DFT results

Formula & Space group & Case & lab value & Method & Remark & Result \\
\hline
YGeBi & Cmcm & - & - & HSE & - & density of electronic states g(E) within roughly 0.2 eV on either side of the Fermi level 0.326 states/eV per atom \\
Hf2WPt & Fm-3m & - & - & WC & - & volume 17.7 A^3/atom \\
ordered Hf$_{0.5}$Zr$_{1.5}$P & I4mm & - & - & BLYP & - & enthalpy of formation -0.86 eV/atom \\
zinc-blende GaP & F-43m & - & volume = 20.24 Å³/atom (diffraction) & r²SCAN & - & volume 20.3 A^3/atom \\
Au$_3$Zn & Pm$\bar{3}$m & - & - & r²SCAN & - & lowest ω$_{opt}$(Γ) (< 0 if imaginary) 60.12 1/cm \\
Be$_4$OSe$_3$ & P$\bar{4}$3m & - & - & GGA-PBEsol & - & enthalpy of formation -1.05 eV/atom \\
Co$_2$CuNb$_3$ & P$\bar{3}$m1 & -2% uniaxial strain parallel to [11$\bar{2}$0] & - & r²SCAN & - & mean lateral strain ε$_{lat}$ 0.697 % \\
HfMgNiZn & F$\bar{4}$3m & - & - & LDA & - & density of electronic states g(E) within roughly 0.2 eV on either side of the Fermi level 0.522 states/eV per atom; mean Fermi velocity ⟨v$_F$⟩ 4.009 10⁵ m/s; G$_{VRH}$ 56.57 GPa; modulus of elasticity (Hill average) 147.9 GPa; elastic stiffness c11 175.2 GPa; elastic stiffness c12 104.7 GPa \\
ordered GaSb$_{0.5}$As$_{0.5}$ & R3m & periodic 2/2 multilayer & - & r²SCAN & - & density of electronic states g(E) within roughly 0.4 eV on either side of the Fermi level 0.030 states/eV per atom \\
CoRh$_3$Sn$_8$ & P422 & - & - & MACE-MPA-0 (machine-learned potential) & without LO-TO splitting & highest Γ-point phonon frequency 184 1/cm \\
CaInNY$_2$ & P4/mmm & - & - & OFR2 & - & enthalpy of formation -1.09 eV/atom \\
ordered Mg$_{0.6}$Zn$_{0.4}$S$_{0.2}$Te$_{0.8}$ & Cm & lattice parameters set to Cd$_3$Zn$_2$STe$_4$ values & - & B1WC & - & computed E$_{gap}$ 2.43 eV \\